Computed values

| formula | space group | case | observed | theory | remark | calculated energy gap [eV] |
|---|---|---|---|---|---|---|
| trigonal Mo4V2C3 | P31m, trigonal | - | - | HISS | - | 0.00 |
| orthorhombic Ga4NPAs2 | Amm2, orthorhombic | - | - | HSE | - | 0.00 |
| K2LiInF6 | Fm-3m | - | - | r2SCANh | - | 7.57 |
| trigonal Eu3Mg2Cu2P4 | P-3m1, trigonal | in the unit cell of Ba3Mg2Cu2P4 | - | HSE | doubtful | 0.32 |
| tetragonal LaCu2BiO2Se2 | P4mm, tetragonal | biaxially strained by +1% in the (100) plane | - | HSE | - | 0.92 |
| rhombohedral Au5Sn | R32, rhombohedral | - | band gap 0 eV (a metal, no gap) | HISS | - | 0.00 |
| rhombohedral LAO | - | - | band gap 5.6 eV (single crystal, optical measurement) | HSE | - | 5.31 |
| rhombohedral Ge3In2S6 | R3m, rhombohedral | in the unit cell of Ge3Bi2S6 | - | r2SCAN+rVV10 | - | 0.00 |